First-principles data

LuS in F-43m; RPBE; cell volume per atom: 27.0 Å3/atom [experiment: LuS (Fm-3m): volume = 19.12 Å³/atom (diffraction)]
HfO2 in #136, on the lattice of IrO2; PBEsol; nearest-neighbor distance averaged over all atoms: 1.947 Å; average distance from the Hf site to its 6 nearest neighbors: 1.983 Å
L12 Ni3Mn in Pm-3m; PBEsol; unit-cell parameter a: 3.504 Å; ρ_calc: 8.913 g cm⁻³; nearest-neighbor distance averaged over all atoms: 2.478 Å [experiment: a = 3.593 Å (L1_2)]
SnPtS4, sheet; WC; valence band maximum below the vacuum level: 6.00 eV
ZrTi4V2N7 in #160; PET-OMat-S (machine-learned potential); cell volume per atom: 9.7 Å3/atom
InGa5Te6, free-standing 2D crystal, -2.4% biaxial strain in its plane; r2SCAN+D3(BJ); theoretical bandgap energy: 1.70 eV
PbZrO2Se in #123, at 7.5 GPa; PBE; lowest ω_opt(Γ) (< 0 if imaginary): -176.2 cm-1
beta-FeB in Pnma; PBE; unit-cell parameter a: 5.412 Å; b: 2.945 Å; cell parameter along the c axis: 3.995 Å; ρ_calc: 6.952 g cm⁻³; nearest-neighbor distance averaged over all atoms: 1.965 Å; shortest bond length from B to its first coordination sphere: 1.792 Å [experiment: a = 5.51, b = 2.95, c = 4.06 Å (powder, room-temperature XRD, on the paper's own axes), density = 6.75 g/cm³]
Cs4ZnCl6 in #229, +3% uniaxial strain along [001]; PET-OMat-S (machine-learned potential); cell volume per atom: 44.0 Å3/atom
SiMoO5 in #38; PET-OMAD-S (machine-learned potential); lowest ω_opt(Γ) (< 0 if imaginary): 123.0 cm-1
ordered CoNiGe0.5Si1.5 in #6; SevenNet-l3i5 (machine-learned potential) (remark: without LO-TO splitting); highest Γ-point phonon frequency: 387 cm-1
rock-salt TiN, -3.6% uniaxial strain along [111], other dimensions held; PBE (remark: without LO-TO splitting); highest Γ-point phonon frequency: 551 cm-1
ScGe2SbS5 in #156; rVV10 (remark: doubtful); average electron effective mass: 0.74 m_e
HfNiGe in #216, -1% biaxial strain in the (001) plane; MACE-MPA-0+D3(BJ) (machine-learned potential); E(ε) − E(0): 2.758 meV/atom; mean in-plane stress (negative in compression): -2.754 GPa
Ag3SI in R32; PBE; formation energy from the elements: -0.12 eV/atom
ZrO2 in P42/nmc; PBEsol; ρ_calc: 6.151 g cm⁻³; unit-cell parameter a: 3.585 Å; cell parameter along the c axis: 5.178 Å [experiment: density = 6.1 g/cm³ (tetragonal, high-temperature form), a = 5.11 Å (tetragonal, face-centred fluorite-type cell)]